First-principles data

Compound & Symmetry & System & experiment & Theory & Cell volume per atom [Å³ per atom] \\
\hline
AlLaAgIn & F-43m & - & - & PBEsol & 22.8 \\
B2 LiPd & - & +3% biaxial strain in the (111) plane & unstrained LiPd (Pm-3m): volume = 13.31 Å³/atom (diffraction) & MS-B86bl & 13.7 \\
GaNOZn & Pmc2_1 & - & - & AM05 & 11.7 \\
Br5ClNa2Ru & I4mm & - & - & r2SCAN & 31.3 \\
BrIIn2Te2 & Cm & - & - & rVV10 & 37.7 \\
Br2Cl6I3Sb & P-1 & - & - & rVV10 & 32.6 \\
B2GaP3 & P3m1 & - & - & HSE12 & 14.2 \\
CsLaSeTe & R3m & - & - & PET-MAD-S 1.6 (machine-learned potential) & 39.7 \\
cubic zinc sulfide & - & - & volume = 20.51 Å³/atom (diffraction) & r2SCAN+D4 & 19.3 \\
CaGe4Ir4Sr & Cmmm & +1.5% biaxial strain in the (001) plane & - & BEEF-vdW & 19.5 \\
Cu2GeTe3 & Imm2 & - & - & PET-OMat-S (machine-learned potential) & 27.5 \\
Ni3C & R-3c & +1.2% biaxial strain in the (0001) plane & - & PBEsol & 9.6 \\
Al2InN3 & P-3m1 & at 9 GPa & - & r2SCAN & 9.4 \\
MgO2Zn & Pmmn & at 12 GPa & - & vdW-DF-C09 & 9.1 \\
CdSb4SeTl4 & R3m & - & - & SevenNet-l3i5 (machine-learned potential) & 37.3 \\
Ge3SSe5 & P3m1 & - & - & r2SCAN+rVV10 & 22.4 \\